Calculated properties

Within BEEF-vdW, the (10-10) surface of CaHgSn [P63mc] (8.3 Å film) is found to have a WF of 4.2 eV.
Within MACE-MPA-0 (machine-learned potential), the O(i)^{0} defect in AuSrP [I-4m2] (relative to the pure elements, supercell of 30 atoms) is found to have an energy of formation of -3.0 eV.
Within DFT (LDA), the (0001) face of FeMn3 [P63/mmc] (11.7 Å slab) is found to have a density of electronic states g(E) within roughly 0.2 eV on either side of the Fermi level of 1.091 states/eV per atom.
In experiments on GeI2 (P-3m1), the band gap is 2.59 eV (optical measurement). Within rev-vdW-DF2, GeI2 [P63mc] is found to have a computed energy band gap of 2.0 eV.
Within DFT (r2SCAN), Ga6Pd3NiCa [P-6m2] is found to have a computed energy band gap of 0.0 eV.
Within DFT (PBEsol), the Cu(Co) defect in Co4RhTa [F-43m] (1 in every 16 substituted) is found to have a density of electronic states g(E) within roughly 0.4 eV on either side of the Fermi level of 1.322 states/eV per atom, a spin polarization near the Fermi level of -49.26 %, a total magnetic moment per cell of 19.57 μ_B and a highest spin moment of any atom of 1.286 μ_B.
GaCu2Hf2 [P4/mbm] was studied in vdW-DF2, where its density of electronic states g(E) within roughly 0.4 eV on either side of the Fermi level equals 0.667 states/eV per atom.
The (110) surface of SrRh2SiGe [P4/nmm] (8.5 Å film) was studied in optB86b-vdW, where its WF equals 3.8 eV.
Within hybrid DFT (HSE06), the (001) surface of Rh5CuAl6 [Immm] (19.1 Å film) is found to have a density of electronic states g(E) within roughly 0.2 eV on either side of the Fermi level of 0.232 states/eV per atom.
Within DFT (PBEsol), the Te(As) defect in ordered Cs1.5Li1.5As [R-3m] (1 in every 8 substituted) (remark: doubtful) is found to have a substitution energy E_sub of -0.6 eV.
The Co(Ta) defect in wolframite TaInO4 [P2/c] (1 in every 4 substituted) was studied in r2SCAN+rVV10, where its total magnetic moment per cell equals 2 μ_B and its highest spin moment of any atom equals 0.894 μ_B.
Within HISS, the (10-11) surface of GeSi5 [R32] (11.1 Å film, hydrogen-capped) is found to have a computed Eg (direct) of 2.470 eV.